Simulation summary

[DFT-PBEsol] Nb2TaW6 in C2/m: θD from elastic constants = 351.4 K
[DD-r²SCANH] Ba2PbMoO6 in C2/m: calculated direct gap Eg,dir = 2.595 eV
[SG4] SnWSe4 in P2/m: average DOS within approximately ±0.2 eV of the Fermi level = 0.379 states/eV per atom
[DFT-PBEsol] HfZrVN2 in Cm: cell volume per atom = 12.5 Å^3/atom
[HISS] Ti2Cu3 in I4/mmm, (001) in-plane biaxial strain of -0.5% (remark: doubtful: the cells may be in different spin or electronic states, so their differences needn't come from the stated change): total magnetic moment per atom = 0.35 μB/atom
[rigid-ion Morse (force field)] BaCa5ZrO8 in Immm: GH = 49.71 GPa, Hill Young's modulus EH = 125.9 GPa, Poisson's ratio (Hill) = 0.266, longitudinal wave velocity of the polycrystalline aggregate = 6.276 km s⁻¹, aggregate shear-wave velocity VS = 3.543 km s⁻¹, θD from elastic constants = 469.9 K
[optB88-vdW] C10H6O6 in C2/c, at 3 GPa: hole eff. mass (directional harmonic avg.) = 1.987 m_e
[DFT-PBEsol] Tl2BaCd2Se4 in C2/m: cell volume per atom = 30.4 Å^3/atom
[DFT (LDA)] W4NiGaS8 in F-43m: cell volume per atom = 16.7 Å^3/atom
[PET-OMat-S (machine-learned potential)] MnFe2Pb3 in Cmmm: E_form = 0.54 eV atom⁻¹
[r²SCAN+rVV10] C10HgMn2O10 in P-1, (010) in-plane biaxial strain of +3%: longest O–X distance (X = first-shell neighbor) = 1.148 Å, strain component in the direction normal to (010) = -1.911 %
[PET-MAD-S 1.6 (machine-learned potential)] Fr2HfCl6 in P-3m1: K0 = 14 GPa
[DFT-HSE06] Na3Ba3As2Bi in P-62m, at 3 GPa: (V − V0)/V0 = -8.045 %
[DFT-PBEsol] KAg3ZrSe2S2 in Cmm2: calculated direct gap Eg,dir = 1.666 eV
[PET-MAD-S 1.6 (machine-learned potential)] Hg5ZnS4TeSe in Pm: K0 = 52 GPa
[DFT-PBEsol] LaMnGe in Pmmn, spins parallel: average DOS within approximately ±0.4 eV of the Fermi level = 0.913 states/eV per atom, spin polarization around the Fermi energy = -43.46 %, largest atomic spin magnetic moment = 1.938 Bohr magnetons [experimental value: LaMnGe (P4/nmm): ordered moment 3.58 μB (for Mn, 2 K, neutron powder diffraction)]
[optPBE-vdW] zincblende mercuric telluride: E_form = -0.07 eV atom⁻¹ [experimental value: formation enthalpy -33.9 kJ/mol (298 K)]
[DFT-HSE06] RuPd2NiSi4 in Pm, -1% uniaxial deformation along [010]: average DOS within approximately ±0.2 eV of the Fermi level = 0.143 states/eV per atom
[HSE06+D3] C16H4Cl4N4 in P-1, at 1 GPa: longest Cl–X distance (X = first-shell neighbor) = 1.702 Å, (V − V0)/V0 = -7.489 %
[vdW-DF] Pd2AuTe6 in P-31m, (0001) in-plane biaxial strain of +1.2%: calculated band gap = 0.00 eV
[DFT-r2SCAN] Zr6AlCrO2 in Amm2, at 2 GPa: average DOS within approximately ±0.2 eV of the Fermi level = 0.683 states/eV per atom
[DFT-PBEsol] TaWNb2Si4As4 in I4mm: elastic stiffness constant C33 = 353.5 GPa, elastic stiffness constant C44 = 111.2 GPa, Poisson's ratio (Hill) = 0.230, longitudinal wave velocity of the polycrystalline aggregate = 6.211 km s⁻¹, aggregate shear-wave velocity VS = 3.676 km s⁻¹, θD from elastic constants = 484.9 K
[DFT-PBEsol] scheelite gadolinium orthoarsenate, at the lattice parameters of GdTaO4: calculated band gap = 2.99 eV
[DFT-PBEsol] tausonite (STO) (remark: doubtful): lowest ω_opt(Γ) (< 0 if imaginary) = -74.46 cm^-1
[DFT-HSE06] NiNa2Mn2O6 in R3: total magnetic moment per atom = 0.18 μB/atom
[PET-OMat-S (machine-learned potential)] LaAu2CdGa2 in P-3m1: K0 = 77 GPa
[DFT-r2SCAN] Ti5MoCo4 in P4/mmm, (001) in-plane biaxial strain of +1.5%: calculated band gap = 0.00 eV
[DFT-PBEsol] RbPbCl3 (rubidium lead trichloride) in R-3, (11-20) in-plane biaxial strain of +0.8%: strain energy per atom = 0.196 meV atom⁻¹, mean in-plane stress σ∥ (positive = tensile) = 0.115 GPa
[MN15-L] ScPd2Sb in Immm: average DOS within approximately ±0.4 eV of the Fermi level = 0.212 states/eV per atom
[DFT-r2SCAN] CdPb3S3Se in Pmmm: hole eff. mass (directional harmonic avg.) = 0.110 m_e
[GAM] NiGa2S4 (nickel gallium sulfide) in C2/m, (001) in-plane biaxial strain of -4.5%: total magnetic moment per atom = 0.00 μB/atom
[DFT-r2SCAN] ZrTi3Ge2 in Fmm2, +1.6% uniaxial deformation along [100]: cell volume per atom = 17.3 Å^3/atom